Simulation summary

Task: estimate the SevenNet-l3i5 (machine-learned potential) result for ordered Sn0.5Si0.5O2 (Cmmm) (-2% biaxial strain in the (001) plane).
Answer: atomic volume 9.9 Å³ per atom

Q: What does optB88-vdW give for SnCdSeTe (R3m) (on the lattice of SnGeSeTe)?
A: The electronic DOS in a window of about ±0.2 eV centered on the Fermi energy is 0.134 states/eV per atom.

Task: estimate the PBEsol result for MgSn3 (Cmmm).
Answer: calculated energy gap 0.00 eV

Task: estimate the LDA result for hexagonal silver oxide (+1.5% biaxial strain in the (0001) plane).
Answer: atomic volume 13.6 Å³ per atom
In experiments on unstrained Ag2O (Pn-3m), the volume is 17.98 Å³/atom (diffraction).

Q: What does r2SCAN give for PbSbVO5 (P-1)?
A: The highest spin moment of any atom is 0.000 μB.

Q: What does PBEsol give for a 2D form of HfNbS4 (+2% biaxial strain in its plane)?
A: The mean nearest-neighbor separation is 2.491 Å, the thickness t measured between outermost atomic centres is 2.954 Å, the shortest Nb–neighbor distance in the first coordination shell is 2.480 Å and the distance from niobium to the furthest atom in its first coordination sphere is 2.490 Å.

Task: estimate the PBEsol result for ordered In0.5Al0.5N (P3m1) (+1.5% uniaxial strain along [0001]).
Answer: strain energy per atom 2.235 meV atom⁻¹ and σ (uniaxial, tension positive) 3.940 GPa

Q: What does PBE give for Fe9Pt2Ge (Cmmm) (-1.5% uniaxial strain along [100])?
A: The atomic volume is 12.6 Å³ per atom.